Simulation summary

SCAN predicts that SrPt4Ag [F-43m] has a density of states N(E) averaged over approximately E$_{F}$ ± 0.2 eV of 0.568 states/eV per atom. PBEsol gives vanadium mononitride [P$\bar{6}$2m] a density of states N(E) averaged over approximately E$_{F}$ ± 0.2 eV of 0.319 states/eV per atom. AM05 gives VIr2Zn [P4/mmm] (at 4 GPa) a density of states N(E) averaged over approximately E$_{F}$ ± 0.2 eV of 0.737 states/eV per atom and a ⟨v$_{F}$⟩ of 5.127 10⁵ m/s. rMS-RPBEl gives NbRuSi [P4/nmm] (on the lattice of NbCoSi) a density of states N(E) averaged over approximately E$_{F}$ ± 0.2 eV of 0.676 states/eV per atom. r²SCAN+SOC predicts that Zr$_{2}$GeN [P6$_{3}$/mmc] has a density of states N(E) averaged over approximately E$_{F}$ ± 0.2 eV of 0.399 states/eV per atom. HSE06 predicts that rutile iridium dioxide ((110) biaxial strain, ε = -1.2%) has a density of states N(E) averaged over approximately E$_{F}$ ± 0.2 eV of 0.375 states/eV per atom. rVV10 gives moncheite (platinum ditelluride) a density of states N(E) averaged over approximately E$_{F}$ ± 0.2 eV of 0.461 states/eV per atom. MS1 predicts that LuRu$_{2}$B$_{2}$ [I4/mmm] has a density of states N(E) averaged over approximately E$_{F}$ ± 0.2 eV of 0.389 states/eV per atom. LDA gives PbTe$_{2}$ [I4/mcm] a density of states N(E) averaged over approximately E$_{F}$ ± 0.2 eV of 0.144 states/eV per atom. r2SCAN predicts that Ti$_{4}$Co$_{3}$Cu [Pmmm] (+3% shear deformation between [100] and [010]) (remark: doubtful) has a density of states N(E) averaged over approximately E$_{F}$ ± 0.2 eV of 0.606 states/eV per atom, a spin polarisation near the Fermi level of 43.77 %, a maximum atom-resolved spin moment of 1.465 Bohr magnetons, a strain-induced change in total energy of 3.438 meV atom⁻¹ and a shearing stress of 2.712 GPa. HISS gives SrMgZnAl$_{2}$ [I$\bar{4}$m2] a density of states N(E) averaged over approximately E$_{F}$ ± 0.2 eV of 0.377 states/eV per atom. HSE06 predicts that C15 CaAl$_{2}$ has a density of states N(E) averaged over approximately E$_{F}$ ± 0.2 eV of 0.415 states/eV per atom. LDA predicts that rock salt zirconium monocarbide has a density of states N(E) averaged over approximately E$_{F}$ ± 0.2 eV of 0.155 states/eV per atom and a ⟨v$_{F}$⟩ of 5.568 10⁵ m/s. SCAN gives Hf$_{2}$TaCN [R3m] a density of states N(E) averaged over approximately E$_{F}$ ± 0.2 eV of 0.201 states/eV per atom. M06-SX gives ZrTaNb$_{2}$N$_{4}$ [P4mm] a density of states N(E) averaged over approximately E$_{F}$ ± 0.2 eV of 0.298 states/eV per atom. r2SCAN gives ordered Sn$_{0.25}$Si$_{0.25}$Ge$_{0.5}$ [P3m1] (pressurized to 1.5 GPa) a density of states N(E) averaged over approximately E$_{F}$ ± 0.2 eV of 0.052 states/eV per atom. WC gives CaPt$_{5}$ [P6/mmm] (using the CePt$_{5}$ cell parameters) a density of states N(E) averaged over approximately E$_{F}$ ± 0.2 eV of 0.603 states/eV per atom. BEEF-vdW gives L10 CoPt [P4/mmm] a density of states N(E) averaged over approximately E$_{F}$ ± 0.2 eV of 1.131 states/eV per atom, a ⟨v$_{F}$⟩ of 3.736 10⁵ m/s, a spin polarisation near the Fermi level of -66.32 % and a maximum atom-resolved spin moment of 1.939 Bohr magnetons. Experimentally, CoPt (P4/mmm) has an ordered moment of 1.7 μB (for Co, on a powder). rSCAN gives NbTaW$_{2}$Mo$_{4}$ [P4/mmm] a density of states N(E) averaged over approximately E$_{F}$ ± 0.2 eV of 0.441 states/eV per atom. PBEsol predicts that PdInAgCu [P4mm] (using the PdAuAgCu cell parameters) has a density of states N(E) averaged over approximately E$_{F}$ ± 0.2 eV of 0.361 states/eV per atom, an orientationally averaged unscreened plasma frequency of 7.151 eV, a Drude ħω_p (ab-plane component) of 7.257 eV, a ħω_p,c of 6.935 eV, a direction-averaged resistivity scaling figure of merit (ρ$_{0λ}$) of 8.978 10⁻¹⁶ Ω m² and a resistivity–mean free path product in the basal plane of 8.493 10⁻¹⁶ Ω m². AM05 gives MgTiCuZn [F$\bar{4}$3m] ((110)-plane biaxial strain: +3%, cell clamped out of plane) a density of states N(E) averaged over approximately E$_{F}$ ± 0.2 eV of 0.564 states/eV per atom, a ⟨v$_{F}$⟩ of 3.964 10⁵ m/s, a strain-induced change in total energy of 18.70 meV atom⁻¹ and an avg. in-plane stress (+ = tension) of 6.369 GPa. PBEsol predicts that Ru$_{3}$Zn [P$\bar{6}$m2] ((10$\bar{1}$0) biaxial strain, ε = +1%) has a density of states N(E) averaged over approximately E$_{F}$ ± 0.2 eV of 0.585 states/eV per atom, a ⟨v$_{F}$⟩ of 4.961 10⁵ m/s, a strain-induced change in total energy of 4.396 meV atom⁻¹ and an avg. in-plane stress (+ = tension) of 5.109 GPa. LDA predicts that LuCoBN [P4/nmm] (using the YCoBN cell parameters) has a density of states N(E) averaged over approximately E$_{F}$ ± 0.2 eV of 0.249 states/eV per atom. r2SCAN gives ZrPd$_{5}$As [P4/mmm] a density of states N(E) averaged over approximately E$_{F}$ ± 0.2 eV of 0.354 states/eV per atom. LDA+U predicts that As2 Eu1 I1 O4 [No. 123] has a density of states N(E) averaged over approximately E$_{F}$ ± 0.2 eV of 0.047 states/eV per atom, a spin polarisation near the Fermi level of 1.56 % and a maximum atom-resolved spin moment of 5.957 Bohr magnetons. r2SCAN predicts that AuAg$_{4}$Sn [C2/m] has a density of states N(E) averaged over approximately E$_{F}$ ± 0.2 eV of 0.262 states/eV per atom. LDA gives HfTiSe$_{2}$Te$_{2}$ [P$\bar{3}$m1] a density of states N(E) averaged over approximately E$_{F}$ ± 0.2 eV of 0.424 states/eV per atom. r2SCAN gives Ca$_{4}$SnAs [P4/mmm] a density of states N(E) averaged over approximately E$_{F}$ ± 0.2 eV of 0.415 states/eV per atom, an orientationally averaged unscreened plasma frequency of 2.436 eV, a Drude ħω_p (ab-plane component) of 2.250 eV, a ħω_p,c of 2.769 eV, a direction-averaged resistivity scaling figure of merit (ρ$_{0λ}$) of 34.26 10⁻¹⁶ Ω m² and a resistivity–mean free path product in the basal plane of 39.10 10⁻¹⁶ Ω m². AM05 predicts that PdCd [Pm$\bar{3}$m] has a density of states N(E) averaged over approximately E$_{F}$ ± 0.2 eV of 0.397 states/eV per atom. mBEEF predicts that RuRh$_{2}$Pt [I$\bar{4}$m2] (uniaxially strained by +0.5% along [001]) has a density of states N(E) averaged over approximately E$_{F}$ ± 0.2 eV of 1.102 states/eV per atom, a ⟨v$_{F}$⟩ of 4.730 10⁵ m/s, a strain-induced change in total energy of 0.258 meV atom⁻¹ and a uniaxial stress (tension positive) of 1.733 GPa. SG4 gives BaMg$_{2}$Cu$_{2}$ [I4/mmm] a density of states N(E) averaged over approximately E$_{F}$ ± 0.2 eV of 0.578 states/eV per atom. HISS gives CaCu$_{2}$Au$_{3}$ [P6/mmm] a density of states N(E) averaged over approximately E$_{F}$ ± 0.2 eV of 0.335 states/eV per atom.